Simulation summary

PBEsol run on TaKO3 [Pm-3m, #221], +0.75% [110]/[001] shear strain finished: theoretical min. direct gap = 2.679 eV; vs lab value: unstrained TaKO3 (Pm-3m): smallest direct gap 4.15 eV (295 K, spectroscopic ellipsometry)
HSE12s run on ordered In0.5Al1.5NP [P3m1, #156], constrained to the GaAl3N2P2 lattice finished: theoretical min. direct gap = 0.493 eV